Calculated properties

Within r²SCAN, CuRhTe4 [P2_1/c, #14] is found to have a compression modulus of 75 GPa. Within r²SCAN, the (111) surface of C15 CaPd2 [Fd-3m] is found to have a meta-GGA (r2SCAN) adsorption energy for *O of -1.03 eV, a CO adsorption energy (r2SCAN) of -2.15 eV and a r2SCAN adsorption energy of O relative to that of CO of 1.125 eV. Within r²SCAN, Y2CuSi3 [Fmmm, #69] is found to have a V/N of 18.7 Å3/atom. Within r²SCAN, the Bi16TiO19(SO3)7 (011) surface [P1, #1] is found to have a surface energy σ of 0.49 J m-2. cubic BP was studied in HSE06, where its V/N equals 11.6 Å3/atom. In the lab, BP (F-43m) shows a volume of 11.77 Å³/atom (diffraction). Sc3SbSe2 [C2/c, #15] was studied in PBEsol, where its compression modulus equals 82 GPa. Cu3AsSe4 [I-42m] was studied in r²SCAN, where its magnetization M equals 0.00 Bohr magnetons per atom. A fluorine interstitial in Nb5N6 [P6_3/mcm, #193] was studied in r²SCAN, where its single-atom fluorine binding energy in the host equals 0.14 eV, its effective volume of one added fluorine atom equals 8.0 Å³ and its change in total magnetic moment of the cell on adding one F atom equals 0.00 Bohr magnetons. AgMg2GaS4 [Pmn2_1, #31] was studied in HSE06, where its formation enthalpy equals -1.11 eV per atom. Fe3Ir8 [C2/m, #12] was studied in r²SCAN, where its largest atomic magnetic moment equals 3.16 Bohr magnetons, its spontaneous magnetization equals 0.00 T, its magnitude of the spin polarization at the Fermi level equals 0.00 % and its energetic preference for ferromagnetism over the lowest-lying alternative ordering equals -68 meV per magnetic atom. Within r2SCAN+rVV10, the YPtAs (10-13) surface [P6_3/mmc, #194] is found to have a surface energy σ of 1.46 J m-2. LaPt2Al2 [I4/mmm, #139] was studied in RPA on RPBE's orbitals, for r2SCAN's lowest face, where its RPA surface energy equals 1.46 J m-2.